crystal  space group  functional  result  measured
RbSrBrCl2  P4/mbm  r2SCAN+rVV10  volume 34.5 Å³/atom  -
Mn1 O6 Po1 Sr2  P2_1/c  r2SCAN+U  formation energy -2.27 eV/atom  -
Mn2Rh  Pnma  r²SCAN  largest atomic moment 3.83 μB; magnetisation 0.00 T; size of the spin polarisation at Fermi level 0.0 %; lead of parallel spins over the best other order -242 meV per magnetic atom  -
Ge1 Yb1 Zn1  P6_3/mmc  r²SCAN  volume 20.2 Å³/atom  -
Fe2 Hg1 Pd1 Sc4  R-3m  r²SCAN  magnetic moment 0.00 μB/atom  -
Br4 I2 Li1 Nb1  C2/m  HSEsol  computed least direct gap 1.87 eV; density 4.20 g/cm³; energy above competing phases 34 meV/atom  -
Th2Ti2Sn2O3  I4/mmm  HSE06  computed band gap 0.00 eV  -
Ge6 Pt1 Yb2  Amm2  r²SCAN  density 8.94 g/cm³; energy above competing phases 102 meV/atom; cohesive energy 4.14 eV/atom; states at Fermi level 0.62 per eV per atom  -
Br1 S1 Ta1  R3m  optB86b-vdW  formation energy -1.02 eV/atom  -
TlLu6Sc5O18  Pc  HSE06  magnetic moment 0.00 μB/atom  -
H1 Nb3 Sn1  P4_2/mmc  r²SCAN  volume 15.4 Å³/atom  -
Ag1 Bi1 P2 S6  R3  HSE06  computed least direct gap 2.96 eV  Ag1 Bi1 P2 S6 (P-1): band gap = 1.7 eV (powder, 295 K, diffuse reflectance)
Eu2 O1 Po2 Rb2  I4/mmm  r2SCAN+rVV10  density 6.38 g/cm³; energy above competing phases 50 meV/atom; cohesive energy 3.80 eV/atom; states at Fermi level 0.05 per eV per atom  -
Pb2 Pd3 S2  Pmna  PBE  formation energy -0.40 eV/atom  -
Eu2 Na2 O5 Zn1  P3m1  r²SCAN  volume 14.0 Å³/atom  -
BeAl2Te4  I-4  HSE06  computed band gap 2.41 eV  -